Calculated properties

Q: What does DFT-PBEsol give for Pb2CaTa3O9 in P4/mmm ((001) plane strained biaxially by -0.5%)?
A: The lattice parameter along the a axis is 4.003 Å, the unit-cell parameter c is 12.11 Å, the volumetric mass density is 9.768 g/cm³, the average nearest-neighbour interatomic distance is 2.159 Å, the shortest O nearest-neighbour distance is 1.977 Å and the maximum first-shell O–neighbour separation r_max is 2.050 Å.

Q: What does revPBE give for thiospinel CuCr4FeS8 (remark: doubtful: it includes the strain energy of another functional's geometry)?
A: The formation energy from the elements is -0.58 eV/atom.

Q: What does RPBE+D3 give for In2GaAlO6 in P-6m2?
A: The average volume per atom is 11.7 A^3/atom.

Task: estimate the DFT-PBEsol result for In3GaBi4 in Pmm2 ((100) plane strained biaxially by +1.2%).
Answer: lattice parameter along the a axis 4.775 Å, cell parameter along the b axis 9.789 Å, unit-cell parameter c 4.885 Å, volumetric mass density 9.091 g/cm³, average nearest-neighbour interatomic distance 3.067 Å and shortest Bi nearest-neighbour distance 3.032 Å

Task: estimate the PBE+D3(BJ) result for InGa3Te4 in P3m1.
Answer: average volume per atom 31.0 A^3/atom

Task: estimate the DFT-r2SCAN result for WReS3Se in P3m1.
Answer: net magnetization 0.13 μ_B/atom

Task: estimate the DFT-PBEsol result for Ti2Nb3VN6 in P3m1 (+3% biaxial strain in the (0001) plane, other dimensions held).
Answer: average nearest-neighbour interatomic distance 2.166 Å, shortest V nearest-neighbour distance 2.115 Å and maximum first-shell V–neighbour separation r_max 2.133 Å

Q: What does DFT-PBEsol give for aluminum niobate in P-4m2?
A: The lowest optical-branch frequency at the BZ center (negative for an imaginary mode) is 29.27 1/cm.

Task: estimate the DFT-PBE result for Ru3Ir2Co in P-3m1 (+1.5% [0001] uniaxial strain, lateral dimensions fixed).
Answer: net magnetization 0.22 μ_B/atom

Task: estimate the DFT-PBEsol result for corundum-type gallium oxide.
Answer: static dielectric constant κ 15.0
When Ga2O3 (alpha, corundum, R-3c) is measured, the static permittivity is 12.14 (film, in the basal plane, 300 K, infrared ellipsometry with LST relation).

Q: What does PET-MAD-S 1.6 (machine-learned potential) give for Hf4NbN5 in I4/mmm?
A: The lowest optical-branch frequency at the BZ center (negative for an imaginary mode) is 56.43 1/cm.

Task: estimate the DFT (LDA) result for calcium titanate in P4mm (fixed PbTiO3 cell).
Answer: lowest optical-branch frequency at the BZ center (negative for an imaginary mode) 121.1 1/cm, mean clamped-ion dielectric constant 5.461, direction-averaged n(0) 2.337 and double refraction (n_e − n_o) -0.134
In experiments on unstrained CaTiO3 (Pnma), the electronic permittivity is 5.7 (single crystal, infrared reflectivity fit). In experiments on unstrained CaTiO3 (perovskite, Pnma), the refractive index is 2.34 (at 589 nm) and the size of the birefringence is 0.017 (at 589 nm).

Task: estimate the vdW-DF-C09 result for Al in Fm-3m.
Answer: average volume per atom 16.4 A^3/atom
When Al (Fm-3m) is measured, the volume is 16.41 Å³/atom (diffraction).

Q: What does PET-OMat-S (machine-learned potential) give for TaMoC2 in P-6m2?
A: The lowest optical-branch frequency at the BZ center (negative for an imaginary mode) is 172.9 1/cm.

Q: What does PET-MAD-S 1.6 (machine-learned potential) give for BaCaCu2Si2 in Pmm2?
A: The bulk elastic modulus is 58 GPa.

Task: estimate the PET-OMat-S (machine-learned potential) result for MnIn2O4 in Fd-3m ((001) plane strained biaxially by +0.75%).
Answer: average volume per atom 13.9 A^3/atom